Calculated properties

We ran DFT-PBEsol on the Ga_Zr defect in monoclinic zirconium(IV) oxide (space group P21/c) (1 in 8) and found that its lattice constant a is 5.129 Å, its cell length b is 5.148 Å, its lattice parameter c is 5.303 Å, its mean distance between the dopant and its 7 nearest neighbours is 2.142 Å and its relative change in mean atomic volume is -0.889 %.

When the Au_Pd defect in Rh2Pd (space group P-3m1) (1 in 9) is calculated with DFT-r2SCAN, the lattice constant a is 2.717 Å, the lattice parameter c is 6.666 Å, the mean distance between the dopant and its 12 nearest neighbours is 2.752 Å and the relative change in mean atomic volume is 0.677 %.

We ran DFT-PBEsol on the Pt_Co defect (site 10 of 10) in Co5Cu2 (space group P3m1) (3.33% Pt) and found that its lattice constant a is 2.476 Å, its lattice parameter c is 28.44 Å, its mean distance between the dopant and its 12 nearest neighbours is 2.534 Å and its relative change in mean atomic volume is 1.229 %.

When TlIn4I5 (space group Immm) is calculated with DFT-r2SCAN, the lattice constant a is 4.944 Å, the cell length b is 6.990 Å and the lattice parameter c is 24.72 Å.

When the Ga_Pb defect in MgPbS2 (space group R-3m) (1 in 16) is calculated with DFT-r2SCAN, the lattice constant a is 3.911 Å, the lattice parameter c is 19.78 Å, the mean distance between the dopant and its 6 nearest neighbours is 2.871 Å and the relative change in mean atomic volume is -0.939 %.

We ran DFT-r2SCAN on Ta3B2 (space group P4/mbm) and found that its lattice constant a is 6.183 Å and its lattice parameter c is 3.287 Å. As measured, it has a = 6.184, c = 3.286 Å (tetragonal, U3Si2 type).

When ZrSnS2Se2 (space group Cm) is calculated with DFT-r2SCAN, the lattice constant a is 13.28 Å, the cell length b is 7.518 Å and the lattice parameter c is 7.439 Å.

We ran DFT-r2SCAN on Cd5CuZnSTe6 (space group P1) (middle pair) and found that its lattice constant a is 7.690 Å, its cell length b is 8.788 Å, its lattice parameter c is 14.17 Å and its d_min(Cu–Cu) is 6.295 Å.

We ran DFT-r2SCAN on Zr3Zn3N (space group Fd-3m) and found that its lattice constant a is 12.08 Å.

We ran DFT-r2SCAN on In2AsBi (space group I-42d) and found that its lattice constant a is 6.445 Å, its lattice parameter c is 12.77 Å, its ρ is 6.431 g cm⁻³, its average nearest-neighbor distance ⟨d_NN⟩ is 2.728 Å and its shortest interatomic distance is 2.669 Å.

We ran DFT-r2SCAN on Ti substituting for Hf in Hf6CN (space group P-31c) (1 in 24) and found that its lattice constant a is 5.595 Å, its lattice parameter c is 10.41 Å, its mean distance between the dopant and its 2 nearest neighbours is 2.143 Å and its relative change in mean atomic volume is -0.815 %.

We ran DFT-PBEsol on V substituting for Ti (next to 4 Pt, 4 Ti and 4 Zn) in Ti3Pt2Zn (space group Pmma) (1 in 12) and found that its lattice constant a is 13.45 Å, its cell length b is 2.785 Å, its lattice parameter c is 4.740 Å, its mean distance between the dopant and its 12 nearest neighbours is 2.730 Å and its relative change in mean atomic volume is -0.709 %.

We ran DFT-r2SCAN on the Sb_S defect (next to 4 Zn) in ordered Cd0.4Zn0.6S (space group Cm) (1 in 15) and found that its lattice constant a is 6.915 Å, its cell length b is 19.98 Å, its lattice parameter c is 3.974 Å, its mean distance between the dopant and its 4 nearest neighbours is 2.576 Å and its relative change in mean atomic volume is 2.667 %.

When the Mn_Cu defect in BaCu2O2 (space group I41/amd) (1 in 12) is calculated with DFT-HSE06, the lattice constant a is 5.798 Å, the lattice parameter c is 10.02 Å, the mean distance between the dopant and its 2 nearest neighbours is 1.872 Å and the relative change in mean atomic volume is 1.288 %.

We ran DFT-HSE06 on BaWN3 (space group C2/m) and found that its lattice constant a is 13.86 Å, its cell length b is 3.887 Å, its lattice parameter c is 6.456 Å, its ρ is 7.196 g cm⁻³, its average nearest-neighbor distance ⟨d_NN⟩ is 1.905 Å and its lattice parameter β (conventional cell) is 105.4 deg.

When S substituting for O (site 1 of 4) in LiScAs2O7 (space group C2) (1 in 21) is calculated with DFT-r2SCAN, the lattice constant a is 7.014 Å, the cell length b is 8.500 Å, the lattice parameter c is 4.879 Å, the mean distance between the dopant and its 2 nearest neighbours is 2.184 Å and the relative change in mean atomic volume is 2.751 %.

When the Zn_Au defect in Ag3AuSe2 (space group R32) (1 in 4) is calculated with DFT-r2SCAN, the lattice constant a is 7.349 Å, the lattice parameter c is 8.545 Å, the mean distance between the dopant and its 2 nearest neighbours is 2.430 Å and the relative change in mean atomic volume is -0.395 %.

When Li substituting for Cu (site 5 of 5) in PtCu5 (space group Cm) (1 in 30) is calculated with DFT-r2SCAN, the lattice constant a is 9.431 Å, the cell length b is 2.695 Å, the lattice parameter c is 6.030 Å, the mean distance between the dopant and its 12 nearest neighbours is 2.607 Å and the relative change in mean atomic volume is -0.009 %.

When ordered FeGa0.25Al0.75 (space group Pmmm) is calculated with DFT-PBEsol, the lattice constant a is 2.853 Å, the cell length b is 4.021 Å, the lattice parameter c is 8.049 Å, the ρ is 6.726 g cm⁻³, the average nearest-neighbor distance ⟨d_NN⟩ is 2.447 Å and the mean Ga–neighbor distance (8 nearest neighbors) is 2.455 Å.

We ran DFT-r2SCAN on the Pt_Ni defect (site 2 of 5) in Co2PdNi5 (space group R3m) (5% Pt) and found that its lattice constant a is 2.538 Å, its lattice parameter c is 49.12 Å, its mean distance between the dopant and its 12 nearest neighbours is 2.537 Å and its relative change in mean atomic volume is 1.527 %.

When the Sn_In defect (next to 2 P and 2 Sb) in ordered In0.4Ga0.6P0.4Sb0.6 (space group Cm) (1 in 6) is calculated with DFT-r2SCAN, the lattice constant a is 14.10 Å, the cell length b is 4.326 Å, the lattice parameter c is 10.35 Å, the mean distance between the dopant and its 4 nearest neighbours is 2.725 Å and the relative change in mean atomic volume is 0.969 %.

We ran DFT-HSE06 on BeCdZnTe3 (space group P3m1) and found that its lattice constant a is 4.307 Å, its lattice parameter c is 10.72 Å, its ρ is 5.493 g cm⁻³, its average nearest-neighbor distance ⟨d_NN⟩ is 2.580 Å and its shortest interatomic distance is 2.428 Å.

When Li substituting for Ti in AlB2-type TiB2 (space group P6/mmm) (1 in 8) is calculated with DFT-r2SCAN, the lattice constant a is 3.020 Å, the lattice parameter c is 3.237 Å, the mean distance between the dopant and its 12 nearest neighbours is 2.383 Å and the relative change in mean atomic volume is 0.122 %.

When MgCe2Cu2 (space group P4/mbm) is calculated with DFT-PBEsol, the lattice constant a is 7.709 Å and the lattice parameter c is 3.597 Å. Experiment gives it a = 7.874, c = 3.872 Å (X-ray diffraction).